Simulation summary

When Hf$_4$Mg$_4$SbAs$_3$ [Amm2] is calculated with r²SCAN, the formation enthalpy is -0.59 eV/atom.
When silicon-site molybdenum in A15 Nb$_3$Si (1 in 8) is calculated with HSEsol, the density of states N(E) averaged over approximately E$_F$ ± 0.4 eV is 0.725 states/eV per atom.
When an orthorhombic dichromium boride(010) slab (7.3 Å film) is calculated with r²SCAN+rVV10, the electron work function is 4.05 eV. In experiments on Cr2B (Fddd), the work function is 2.46 eV (extrapolated to 0 K from linear high-temperature dependence).
When a NiPdCo$_3$(001) slab [Cmcm] (4.0 Å film) is calculated with PBEsol, the specific surface energy is 2.11 J m⁻².
When a Cu$_2$AgNi(11$\bar{2}$0) slab [R3m] (6.6 Å film) is calculated with PBEsol, the net spin moment is 0.09 Bohr magnetons per atom.
We ran HISS on a neutral silicon interstitial in SnSi$_3$ [P3m1] (48-atom cell) and found that its density of states N(E) averaged over approximately E$_F$ ± 0.4 eV is 0.045 states/eV per atom.
When a MnMoV$_2$(110) slab [Fm$\bar{3}$m] (6.2 Å film) is calculated with PBEsol+SOC, the specific surface energy is 3.24 J m⁻².
We ran LDA on oxygen-site sulfur (site 2 of 4) in Bi$_3$IrO$_7$ [Cmcm] (1 in 28) (remark: doubtful: it includes the strain energy of another functional's geometry) and found that its substitutional energy is 2.69 eV.
When MoW$_3$V$_3$ [P$\bar{1}$] is calculated with HSE06, the density of states N(E) averaged over approximately E$_F$ ± 0.4 eV is 0.584 states/eV per atom.
We ran LDA on a neutral missing sulfur atom (next to 2 As) in a sheet of AsS$_2$ (30-atom cell) (remark: doubtful) and found that its electron affinity (EA) is 4.13 eV.
We ran HSE06 on CdMg$_2$Se$_3$ [Cc] and found that its volume is 27.2 Å³ per atom.
When the (010) surface of Mg2CdTe3 [Cc] (13.7 Å film) is calculated with r²SCAN+D3(BJ)-ATM, the ionization potential (IP) is 5.99 eV.
We ran HSE06 on Ti2Zn5Si [Pbam] and found that its density of states N(E) averaged over approximately E$_F$ ± 0.4 eV is 0.301 states/eV per atom.
We ran PBEsol on Ga$_3$Cu$_8$Ca$_3$ [P$\bar{1}$] and found that its density of states N(E) averaged over approximately E$_F$ ± 0.4 eV is 0.419 states/eV per atom.
We ran HSE06 on kyanite (Al2SiO5) [P-1] and found that its formation enthalpy is -3.06 eV/atom. In the lab, it shows a formation enthalpy of -3.3607 eV/atom (kyanite, 298 K).
We ran SevenNet-l3i5 (machine-learned potential) on Ag$_2$KCsF$_6$ [I422] (remark: doubtful) and found that its formation enthalpy is -1.91 eV/atom.
We ran r²SCAN on cobalt-site manganese in CoIrMo$_2$ [P4/mmm] (1 in 8) and found that its substitutional energy is 0.40 eV.
We ran DD-r²SCANH on TaYN$_2$O [Ima2] and found that its computed band gap E$_g$ is 1.94 eV. Measurements on TaYN2O (alloy, Pnma) find a band gap of 2.1 eV (diffuse reflectance).
When Pd$_3$K$_3$Rb$_3$SiC$_5$ [P31m] (middle pair) is calculated with HSE06, the unit-cell parameter a is 9.326 Å, the lattice constant c is 11.20 Å and the closest separation of the Si atom pair is 4.233 Å.
We ran r²SCAN on an AuBa$_2$N$_2$(010) slab [C2/c] (8.5 Å film) and found that its electron affinity (EA) is 1.76 eV.
When a neutral missing magnesium atom in Mn$_2$MgCl$_6$ [C2/m] (36-atom cell) is calculated with rVV10 (remark: not the ground state), the total spin magnetic moment of the cell is 38 μ_B and the maximum site-projected spin moment is 4.469 μ_B.
When a Bi$_2$Te$_2$Se(010) slab [P2$_1$/m] (8.7 Å film) is calculated with HSE06, the electron affinity (EA) is 4.62 eV.
We ran MS-B86bl on a (001) slab of Zn$_2$Au$_2$Ni (about 11 Å thick (on the ordered crystal's own axes), with Cu for the outermost Zn) and found that its density of states N(E) averaged over approximately E$_F$ ± 0.2 eV is 0.413 states/eV per atom.
We ran HSE12s on the (110) surface of RbAlO2 [I-42d] (15.8 Å film) and found that its electron affinity (EA) is 1.20 eV.